Calculated properties

Compound & Symmetry & Case & Theory & Remark & Result & observed \\
\hline
Mo2 Nb1 Ta2 W1 & Cmm2, orthorhombic & - & PET-OMat-S (machine-learned potential) & - & atomic volume 17.0 Å³ per atom & - \\
chalcopyrite AgAlSe$_2$ & I$\bar{4}$2d, tetragonal & (110) facet, 10.7-Å-thick slab & PBEsol & - & E$_{vac}$ − E$_{CBM}$ 4.23 eV & - \\
B1 Na2 O3 Rb1 & Pmmn, orthorhombic & - & PBE & - & formation energy -1.97 eV atom⁻¹ & - \\
C2 Si1 Sn1 & P3m1, trigonal & neutral point defect C$_{Si}$ (site 3 of 3), 36 atoms/cell & PBE & - & computed largest eigenvalue gap in the neighborhood of the Fermi level 0.683 eV; computed occupied-unoccupied gap 0.683 eV & - \\
Ge1 Si1 Sn2 & C2/m, monoclinic & (001) facet, 7.5 Å layer with hydrogen surface passivation & PBE+D3 & - & E$_{vac}$ − E$_{CBM}$ 4.11 eV & - \\
Lu1 N3 Sc2 & P$\bar{3}$m1, trigonal & (10$\bar{1}$0) facet, 5.6-Å-thick slab & PBEsol & - & work function Φ 3.84 eV & - \\
Ni2 Pd1 & P$\bar{3}$m1, trigonal & - & SevenNet-l3i5 (machine-learned potential) & - & formation energy 0.06 eV atom⁻¹ & - \\
As1 Nb2 P1 & Imm2, orthorhombic & (100) facet, 10.0-Å-thick slab & LDA & - & work function Φ 4.81 eV & - \\
S2 Se2 V1 W1 & P3m1, trigonal & point defect P$_{S}$ (next to 3 V), 25% P doping & LDA (VWN) & doubtful: the smearing may have much effect on the result & electron spin polarization in an energy window around E$_F$ -1.21 %; total spin moment per cell 0.250 μB; largest on-site spin moment 0.214 μB & - \\
Nb1 O4 Y1 & P2/c, monoclinic & (001) facet, 10.5-Å-thick slab & PBEsol & - & E$_{vac}$ − E$_{CBM}$ 3.73 eV & - \\
S3 Se1 Sn2 & Cm, monoclinic & freestanding sheet, 2L & r2SCAN+D3(BJ)-ATM & doubtful & hole conductivity effective mass (directional harmonic mean) 0.477 mₑ & - \\
Pt2Mo-type VNi$_2$ & Immm, orthorhombic & - & MACE-MPA-0 (machine-learned potential) & - & atomic volume 11.6 Å³ per atom & volume = 11.57 Å³/atom (diffraction) \\
Al12 Mo1 Nb2 Ta1 & Pmmm, orthorhombic & neutral point defect Va$_{Al}$ (site 6 of 6), 32 atoms/cell & PBEsol & - & DOS within ~0.4 eV of E$_F$ 0.290 states/eV per atom & - \\
black As & - & freestanding sheet, 1L nanosheet & PBEsol+D3(BJ) & - & E$_{vac}$ − E$_{CBM}$ 3.89 eV & - \\
Cr1 Pt1 Se4 & P$\bar{3}$m1, trigonal & point defect Sb$_{Se}$ (next to 3 Cr), site fraction 1/16 & LAK & - & DOS within ~0.4 eV of E$_F$ 0.263 states/eV per atom; electron spin polarization in an energy window around E$_F$ 12.48 %; total spin moment per cell 10.33 μB; largest on-site spin moment 3.123 μB & - \\
Mg1 O4 Zn3 & Pm$\bar{3}$m, cubic & - & r²SCAN & - & bulk elastic modulus 186 GPa & - \\